DFT results

formula	symmetry	case	functional	remark	result	experimental value
Hf-Ti-In compound Hf₃Ti₂In	Cmmm	-	AM05	-	volume 20 Å³ per atom	-
cubic BaMoO₃	-	-	PET-OMat-S (machine-learned potential)	-	volume 14 Å³ per atom	-
AlBPSb	P3m1	+2% biaxial strain in the (0001) plane	PBEsol on HSE06 bands + spin-orbit coupling	-	electron mobility at 300 K (mean over directions) 331.1 cm²/(V s); electron mobility at 300 K (in the strained plane, on average) 339.7 cm²/(V s); electron mobility at 300 K (normal to the strained plane) 313.8 cm²/(V s); hole mobility at 300 K (mean over directions) 1078 cm²/(V s); hole mobility at 300 K (in the strained plane, on average) 1398 cm²/(V s); hole mobility at 300 K (normal to the strained plane) 439.0 cm²/(V s)	-
Zr-Pt compound Zr₅Pt₃	P4̄m2	-	HSE06 hybrid DFT	-	elastic constant C33 323.0 GPa; elastic constant C44 52.04 GPa; Poisson's ratio (Hill average) 0.329; longitudinal speed of sound in a polycrystal 4.595 km/s; transverse speed of sound in a polycrystal 2.319 km/s; elastic Debye temperature 290.4 K	Zr5Pt3 (P63/mcm): Debye temperature = 190 K (from the heat capacity, on a polycrystal)
Hf3ZrTi2N6	P4/mmm	-	DFT (PBEsol)	-	computed band gap 0.0 eV	-
In₂AsPSe₆Te₂	P1	-	DFT (PBEsol)	doubtful	mean electronic relative permittivity 12.18; long-wavelength refractive index (mean over directions) 3.490	-
Se	C2/m	at 3 GPa	r2SCAN+D3(BJ)	-	longest distance from Se to its first shell of neighbours 2.154 Å; change in volume -13.57 %	-
ZrInZn2	I-4m2	-	HSE06 hybrid DFT	-	volume 19 Å³ per atom	-
Ba-Mg-Ga compound BaMgGa₃	I4̄m2	-	PET-OMAD-S (machine-learned potential)	without LO-TO splitting	highest zone-center phonon frequency 221 cm⁻¹	-
Mn-Cr-Sn compound Mn₂CrSn	F4̄3m	-	HSE06 hybrid DFT	-	volume 19 Å³ per atom	-
La-Lu-Ga compound LaLu₂Ga₂	I4/mmm	-	r2SCAN+rVV10	-	formation energy -0.5 eV per atom	-
Pd-In compound Pd₂In₃	P3̄m1	+2.4% uniaxial strain along [0001]	TM	-	volume 20 Å³ per atom	-
ScAlRh2	Fm-3m	-	mBEEF	-	formation energy -1.2 eV per atom	-
In₃Ga₂As₂Bi₃	R3m	-	r2SCAN meta-GGA	doubtful; metallic, and in good metals electrons carry most of the heat; the lattice part leaves out scattering by electrons, so may be too high	lattice thermal conductivity along the c axis at 300 K 3.153 W/(m K)	-
MgZnSe2	P-4m2	-	r2SCAN meta-GGA	-	lattice constant a 4.094 Å; lattice constant c 5.827 Å; density 4.209 g/cm³; mean distance to the nearest neighbour 2.493 Å; shortest distance from Se to its first shell of neighbours 2.472 Å; longest distance from Se to its first shell of neighbours 2.554 Å	-
beryllium copper gallium selenide (BeCuGaSe₃)	Cm	-	PBEsol+D3(BJ)	-	mean electron effective mass 0.12 electron masses	-